First-principles data

Pt2CuAl [No. 123], +1.2% [001] uniaxial strain by PBEsol => atomic volume 14 Å³/atom
Ba2SnTiO6 [No. 123], (110) in-plane biaxial strain of -1% by PBE => atomic volume 14 Å³/atom
YSc2AlN4 [No. 5] by PET-OMat-S (machine-learned potential) => atomic volume 12 Å³/atom
Na2CdSn [P63/mmc] by PBE => atomic volume 28 Å³/atom [experiment: volume = 27.25 Å³/atom (diffraction)]
In2PAs [No. 115] by PBE+D3(BJ) => atomic volume 27 Å³/atom
ScBN2 [No. 141], at a pressure of 5 GPa by PET-OMAD-S (machine-learned potential) => atomic volume 9 Å³/atom
Ni4Cu5Sn3 [No. 156] by PBE => atomic volume 14 Å³/atom
SnSi4C5 [No. 156] by PET-OMAD-S+D3(BJ) (machine-learned potential) => atomic volume 11 Å³/atom
HfZrO4 [No. 115] by rev-vdW-DF2 => atomic volume 11 Å³/atom
SnNiPF [No. 123] by PBE => atomic volume 17 Å³/atom
SnCaHf2O6 [No. 38] by LDA => atomic volume 13 Å³/atom
antifluorite Mg2Pb by PBEsol => atomic volume 26 Å³/atom [experiment: volume = 26.38 Å³/atom (293 K, diffraction)]
Co3Ni4Si4 [No. 156] by MACE-MPA-0 (machine-learned potential) => atomic volume 11 Å³/atom
SrTi2SnS6 [No. 123] by PBEsol => atomic volume 21 Å³/atom
westerveldite (FeAs), (010) in-plane biaxial strain of +2.4% by PBE => atomic volume 14 Å³/atom [experiment: unstrained FeAs (Pnma): volume = 13.82 Å³/atom (diffraction)]
MgZn7O8 [No. 6] by rigid-ion Morse (force field) => atomic volume 12 Å³/atom
SnSiO4 [No. 65], at a pressure of 4 GPa by rigid-ion Morse (force field) => atomic volume 10 Å³/atom
PbMgSSe [No. 123] by PBEsol => atomic volume 23 Å³/atom
MoAl2 [P4/mmm], +0.75% biaxial strain in the (001) plane by r²SCAN => atomic volume 19 Å³/atom
MnP-type FeP [No. 62] by MACE-MPA-0 (machine-learned potential) => atomic volume 11 Å³/atom [experiment: volume = 11.80 Å³/atom (diffraction)]
marcasite-type NiSb2 by r²SCAN => atomic volume 21 Å³/atom [experiment: volume = 20.95 Å³/atom (diffraction)]
Sn2GeSi [No. 115], -0.5% [110] uniaxial strain by PET-OMAD-S (machine-learned potential) => atomic volume 28 Å³/atom
BiSbSe2Te [No. 160] by LDA => atomic volume 28 Å³/atom
Hf3ZrO8 [No. 1], (001) in-plane biaxial strain of +1% by MACE-MPA-0 (machine-learned potential) => atomic volume 12 Å³/atom
TlSe-type InGaSe2 [No. 140], (110) in-plane biaxial strain of -1.5% by LDA => atomic volume 23 Å³/atom
GaB2P3 [No. 36], (100) in-plane biaxial strain of +2.4% by PBE+D3(BJ) => atomic volume 15 Å³/atom
CdZnTe2 [No. 115], (110) in-plane biaxial strain of -2.4% by bond-order (force field) => atomic volume 30 Å³/atom
cubic antiperovskite Cu3PdN, (110) in-plane biaxial strain of -1.5% by PBEsol => atomic volume 11 Å³/atom
Mg5ZnO6 [No. 8] by SevenNet-0 (machine-learned potential) => atomic volume 11 Å³/atom
Ru3RhAl4 [Im-3m] by PBE => atomic volume 14 Å³/atom
Pb4SSe3 [No. 187] by LDA => atomic volume 34 Å³/atom
wurtzite MgTe by PBEsol => atomic volume 33 Å³/atom [experiment: volume = 32.42 Å³/atom (diffraction)]